Cu2MgSrSi2 (P-3m1) by hybrid DFT (HSE06) (remark: without LO-TO splitting) => top zone-centre optical mode 296 cm-1
N (nitrogen) (C2/c), at a pressure of 2 GPa by HISS => calculated electronic band gap 10.25 eV; vs expt.: N2 (Pa-3): optical gap 8.5 eV (film, 6 K, VUV absorption)
ZnLiRbF6 (P312) by DFT (r2SCAN) => mean atomic volume 15.4 Å3/atom
CoNiW2As4 (P-3m1), on the lattice of CoNiW2P4 by PBEsol+DMFT => max. long-lived d moment (PM state) 0.065 μB, maximum equal-time d-shell moment 1.283 μB, mass enhancement m*/m 1.104